According to hybrid DFT (HSE06), ordered Cd0.5Hg0.5Se (P3m1, No. 156) (2/2 superlattice) has a calculated band-gap energy of 0.6 eV.
At the WC level, HfK2H6 (P-62m, No. 189) (+1.5% (0001) biaxial strain) shows a calculated band-gap energy of 3.7 eV.
At the HISS level, V2Nb4C3 (P31m, No. 157) shows a calculated band-gap energy of 0.0 eV.
According to hybrid DFT (HSE06), GaAgSe2 (Amm2, No. 38) has a calculated band-gap energy of 0.0 eV. Experimentally, GaAgSe2 (I-42d) has a band gap of 1.7 eV (optical absorption edge).
At the DD-r2SCANH level, rhombohedral Al4C3 (R-3m, No. 166) (-0.75% (11-20) biaxial strain) shows a calculated band-gap energy of 2.3 eV. Experiment gives unstrained Al4C3 (R-3m) a band gap of 2.3 eV (single crystal, optical absorption).
According to HISS, Fr2PdPtH4 (Amm2) has a calculated band-gap energy of 1.7 eV.
According to DFT-PBEsol, MgO2 (Pa-3, No. 205) has a calculated band-gap energy of 3.9 eV. When MgO2 (Pa-3) is measured, the optical gap is 4.41 eV (nanostructure, UV-Vis absorption).
At the optPBE-vdW level, V2ZrTaN4 (Pmm2, No. 25) shows a calculated band-gap energy of 0.0 eV.
At the HSE12s level, Ag3Zr2Ge (Pmm2, No. 25) (in the Zr2Zn3Ge lattice) shows a calculated band-gap energy of 0.0 eV.
At the TM level, chalcopyrite BeGeN2 shows a calculated band-gap energy of 3.2 eV. Experiment gives BeGeN2 (Pmc21) a band gap of 4.9 eV (powder, diffuse reflectance).
At the DFT (LDA) level, ordered Mg0.5Hg0.5BeTe2 (P-42m, No. 111) shows a calculated band-gap energy of 0.8 eV.
According to B3PW91, In3Hg2CdSb3O3 (Cm, No. 8) has a calculated band-gap energy of 1.1 eV.